First-principles data

Formula  Symmetry  Case  Method  Remark  Result  experimental value
HgMg3Se3Te  P3m1, no. 156  biaxially strained by +2.4% in the (11-20) plane  B3LYP+SOC  -  average volume per atom 30 Å3/atom  -
Rb2K2BeAsP  R3m  -  SCAN  doubtful: it includes the strain energy of another functional's geometry  mixing enthalpy with respect to R-3m Rb2K2BeAs2 and R-3m Rb2K2BeP2 0.450 meV atom⁻¹  -
TiTa3Si2  Fmm2, no. 42  biaxially strained by +1% in the (001) plane  r²SCAN  without LO-TO splitting  highest phonon wavenumber at q = 0 (without LO–TO splitting) 423 1/cm  -
TiSi2C3  I-4m2  +1.5% uniaxial strain along [001]  GGA-PBEsol  -  E(ε) − E(0) 1.861 meV atom⁻¹; stress along the uniaxial loading direction (positive for tension) 3.752 GPa  -
PdF4  Fdd2, no. 43  -  GGA-PBEsol  -  theoretical E_g^dir 0.864 eV  -
NiAs-type PtSn  P63/mmc  -1.5% biaxial strain in the (0001) plane  SG4  -  average volume per atom 20 Å3/atom  unstrained PtSn (P63/mmc): volume = 19.81 Å³/atom (diffraction)
Ga2TeSe  P4mm, no. 99  -  GGA-PBEsol  -  elastic stiffness c13 33.25 GPa; elastic stiffness c33 51.47 GPa; elastic stiffness c44 11.81 GPa; direction-averaged ω_p 6.418 eV; basal-plane Drude plasma energy ħω_p 7.178 eV; unscreened plasma frequency along c 4.530 eV  -
Fr2CuAgTiS4  C222, no. 21  -  GGA-PBEsol  -  compression modulus 33 GPa  -
Ti3CrN4  Pm-3m  -  AM05  doubtful: it includes the strain energy of another functional's geometry  enthalpy of formation -1.7 eV per atom  -
Cd2Hg2SSe3  P3m1, no. 156  -  HSE  -  average volume per atom 28 Å3/atom  -
MoV2S6  R-3, no. 148  +2.4% strain along the [11-20] axis, no transverse cell relaxation  rVV10  -  density of electronic states g(E) within roughly 0.2 eV on either side of the Fermi level 0.691 states/eV per atom; E(ε) − E(0) 5.084 meV atom⁻¹; stress along the uniaxial loading direction (positive for tension) 3.566 GPa  -
In2ZnZrN4  Pm  -  GGA-PBEsol  -  m_e* 0.18 m0  -
orthorhombic LaGaO3  Pnma  +2.4% shear strain between [100] and [010]  HSE06+BSE  -  refractive index n at 589 nm with electron-hole interaction 2.167  -
RbKSb2S4  C2  +1.6% biaxial strain in the (001) plane, other dimensions held  GGA-PBEsol  -  E(ε) − E(0) 1.548 meV atom⁻¹; average in-plane stress (tensile positive) 0.488 GPa  -
MgLiVO4  Cmcm, no. 63  -  r²SCAN  -  relative permittivity ε_r (electronic contribution, averaged over directions) 3.412; directionally averaged long-wavelength refractive index 1.847  -
MgAl2Se4  P-42m  -  PET-OMAD-S (machine-learned potential)  -  compression modulus 40 GPa  -